{"formula": "Sr2CuSb", "sg": "I4/mmm, #139", "xc": "HSE12s", "theoretical band gap [eV]": 0.4}
{"formula": "PtSiS", "case": "slab cut parallel to the (100) plane, ≈9 Å thick, S → Te substitution at the outermost S sites", "xc": "HSE06 hybrid DFT", "theoretical band gap [eV]": 0.6}
{"formula": "Ti3MoCu2", "sg": "P4/mmm, #123", "case": "(110)-oriented surface, 8.9 Å thick film", "xc": "HSE06 hybrid DFT", "theoretical band gap [eV]": 0.0}
{"formula": "Ti2RuNi2Al5", "sg": "P4/mmm, #123", "case": "(110)-oriented surface, 8.2 Å thick film", "xc": "HSE06 hybrid DFT", "theoretical band gap [eV]": 0.0}
{"formula": "MgCuAs", "case": "slab cut parallel to the (11-20) plane, ~8 Å thick, indexed on the ordered crystal's axes, outermost Mg replaced by Cd", "xc": "r2SCAN meta-GGA", "theoretical band gap [eV]": 0.5}
{"formula": "K2TiF5", "sg": "Immm, #71", "case": "(100)-oriented surface, 4.0 Å thick film", "xc": "HSE06 hybrid DFT", "theoretical band gap [eV]": 2.4}
{"formula": "CoVO4", "sg": "Cmcm", "xc": "r2SCAN+rVV10", "theoretical band gap [eV]": 1.1}
{"formula": "Sc3Au3ZnSn2", "sg": "Amm2, #38", "xc": "AM05", "theoretical band gap [eV]": 0.0}
{"formula": "ordered Ga0.25Al0.75As0.5Sb0.25P0.25", "sg": "Pm, #6", "xc": "HSE06@PBE", "theoretical band gap [eV]": 1.4}
{"formula": "Zr2Sn", "sg": "Pnma, #62", "case": "(100)-oriented surface, 11.8 Å thick film", "xc": "r2SCAN+SOC", "theoretical band gap [eV]": 0.0}
{"formula": "BaPdCuGa2", "sg": "P4/nmm, #129", "case": "(110)-oriented surface, 10.9 Å thick film", "xc": "v2-sregTM", "theoretical band gap [eV]": 0.0}
{"formula": "LaAg8Te6", "sg": "R-3, #148", "case": "(10-11)-oriented surface, 12.6 Å thick film", "xc": "r2SCAN meta-GGA", "theoretical band gap [eV]": 0.0}
{"formula": "LaSF", "sg": "P-6m2, #187", "expt.": "LaSF (P4/nmm): band gap 2.8 eV (optical absorption edge)", "xc": "HSE06 hybrid DFT", "theoretical band gap [eV]": 2.5}
{"formula": "BiSb3SeTe5", "sg": "Cm, #8", "case": "nanosheet, 1 monolayer", "xc": "HSE06@PBE", "theoretical band gap [eV]": 1.1}
{"formula": "PdNi2Au3Sn6", "sg": "P-3m1, #164", "xc": "HSEsol", "theoretical band gap [eV]": 0.0}
{"formula": "ordered Hf2In0.5Al0.5N", "sg": "Amm2, #38", "xc": "r2SCAN meta-GGA", "theoretical band gap [eV]": 0.0}
{"formula": "TiAu4", "sg": "I4/m", "case": "(100) surface, 12.9 Å film", "xc": "r2SCAN+SOC", "theoretical band gap [eV]": 0.0}
{"formula": "K2Li2ThS4", "sg": "C2/m", "case": "(010) surface, 4.1 Å film", "xc": "HSE06 hybrid DFT", "theoretical band gap [eV]": 3.7}
{"formula": "NaOsOCl4", "sg": "C2/m", "case": "sheet, 1 layer", "xc": "HSE06+D3(BJ)", "theoretical band gap [eV]": 0.0}
{"formula": "Mg3PtPd", "case": "slab cut parallel to the (001) plane, thickness ≈ 9 Å, indexed as {110} in the underlying tetragonal cell, Zn substituted for the outermost Mg", "xc": "HSE06 hybrid DFT", "theoretical band gap [eV]": 0.0}
{"formula": "FeCo3Ni2", "sg": "P3m1, #156", "xc": "HSE06 hybrid DFT", "theoretical band gap [eV]": 0.0}
{"formula": "ThIrAl", "sg": "P-62m", "xc": "r2SCAN meta-GGA", "theoretical band gap [eV]": 0.0}
{"formula": "Ta5Mo", "sg": "Cmmm, #65", "case": "(010)-oriented surface, 20.8 Å thick film", "xc": "HSE06 hybrid DFT", "theoretical band gap [eV]": 0.0}
{"formula": "VPd2Au2", "sg": "I4/mmm", "case": "(110) surface, 5.9 Å film", "xc": "r2SCAN+SOC", "theoretical band gap [eV]": 0.0}
{"formula": "Cs2SrSnGeSe4", "sg": "Cm, #8", "xc": "HSE06 hybrid DFT", "theoretical band gap [eV]": 1.4}
{"formula": "Ta3WN4", "sg": "C2, #5", "xc": "TM", "theoretical band gap [eV]": 0.0}
{"formula": "Ca2AuGa", "sg": "P4/mmm, #123", "case": "(110)-oriented surface, 10.1 Å thick film", "xc": "HSE06 hybrid DFT", "theoretical band gap [eV]": 0.0}
{"formula": "ordered LaIn0.5Ga0.5", "sg": "Fm-3m, #225", "case": "(110)-oriented surface, 8.1 Å thick film", "xc": "r2SCAN+D3(BJ)-ATM", "theoretical band gap [eV]": 0.0}
{"formula": "Pd2Au8Al", "sg": "C2/m, #12", "case": "(100)-oriented surface, 13.8 Å thick film", "xc": "r2SCAN meta-GGA", "theoretical band gap [eV]": 0.0}
{"formula": "ordered Al2Sn0.5Si0.5Te", "sg": "I-4, #82", "xc": "DD-r2SCANH", "theoretical band gap [eV]": 1.6}
{"formula": "Y3Sc2AlN6", "sg": "C2/m, #12", "case": "(010)-oriented surface, 14.7 Å thick film", "xc": "HSE06 hybrid DFT", "theoretical band gap [eV]": 1.3}
{"formula": "Sc3O", "sg": "R-3c", "case": "(10-10) surface, 4.8 Å film", "xc": "HSE06 hybrid DFT", "theoretical band gap [eV]": 0.0}